Formula & Space group & System & Functional & Remark & Result & observed \\
\hline
trigonal GaAlSeS & P3m1 & - & PBE+D3(BJ) & - & electron effective mass 0.54 m_e & - \\
In2MnF4 & I4/mmm & - & r2SCAN+rVV10 & - & max. atomic spin moment m$_{s}$ 4.201 μ_B & - \\
trigonal HgTiCO & P3m1 & on the lattice of HgZrCO & MACE-MPA-0 (machine-learned potential) & without LO-TO splitting & highest-frequency Γ mode without LO–TO splitting 642 cm⁻¹ & - \\
trigonal Al$_{6}$NP$_{3}$Sb$_{2}$ & P3m1 & - & DFT (PBE) & - & DOS near E$_{F}$ (about ±0.4 eV) 0.094 states/eV per atom & - \\
rhombohedral Bi$_{2}$RuFeO$_{6}$ & R3 & - & DFT (PBE) & doubtful & spin polarization near the Fermi level 28.70 % & - \\
cubic lead(II) titanate & - & - & DFT (PBEsol) & - & V/N 12 Å3/atom & PbTiO3 (P4mm): volume 12.67 Å³/atom (158 K, diffraction) \\
tetragonal Cd$_{3}$Sn$_{2}$MgO$_{6}$ & P4mm & at 1.5 GPa & rVV10 & - & calculated band gap 0.0 eV & - \\
monoclinic MgZnSi$_{2}$N$_{4}$ & Pc & at 5 GPa & r2SCAN+rVV10 & - & calculated E$_{g}$ (direct) 4.789 eV & - \\
monoclinic hafnium(IV) oxide & P2$_{1}$/c & -0.75% biaxial strain in the (001) plane & DFT (PBEsol) & doubtful & directional harmonic mean hole mass ⟨1/m$_{h}$*⟩⁻¹ 2.671 m_e & - \\
HAlO2 & Pa-3 & started as P213 & DFT (PBEsol) & - & lowest ω$_{opt}$(Γ) (< 0 if imaginary) 168.8 cm⁻¹; one-third of the trace of the high-frequency dielectric tensor 3.441 & - \\
tetragonal TaZrN$_{2}$ & P4/mmm & - & TPSS & - & DOS near E$_{F}$ (about ±0.2 eV) 0.398 states/eV per atom & - \\
monoclinic Au$_{3}$Sn$_{3}$Si & Cm & - & r2SCAN+rVV10 & doubtful: it includes the strain energy of another functional's geometry & ΔE$_{f}$ 0.0 eV/atom & - \\
triclinic Hf$_{3}$ZrO$_{8}$ & P1 & +4.5% shear strain between [010] and [001] & DFT (r2SCAN) & doubtful & directional harmonic mean hole mass ⟨1/m$_{h}$*⟩⁻¹ 2.677 m_e & - \\
hexagonal LaRu$_{3}$GeSi & P$\bar{6}$c2 & - & DFT (PBE) & - & DOS near E$_{F}$ (about ±0.4 eV) 0.807 states/eV per atom & - \\
Ti2VSnSe8 & P-3m1 & -2.4% biaxial strain in the (0001) plane & PBE+D3(BJ) & - & DOS near E$_{F}$ (about ±0.4 eV) 0.408 states/eV per atom; spin polarization near the Fermi level 25.13 %; max. atomic spin moment m$_{s}$ 1.110 μ_B; strain energy E$_{s}$ 10.70 meV atom⁻¹; average in-plane normal stress (+ tensile, − compressive) -3.294 GPa & - \\
orthorhombic silicon(IV) oxide (SiO$_{2}$) & Ima2 & -1.6% biaxial strain in the (001) plane & DFT (PBEsol) & - & electron effective mass 0.60 m_e & SiO2 (amorphous): electron mass 0.5 m_e (film, tunnelling effective mass, thermally grown thin oxide, Fowler-Nordheim tunnelling) \\